{"formula": "V6O13", "sg": "Cm", "xc": "r2SCAN meta-GGA", "volume [Å³ per atom]": 12, "expt.": "V6O13 (Pc): volume = 11.54 Å³/atom (95 K, diffraction)"}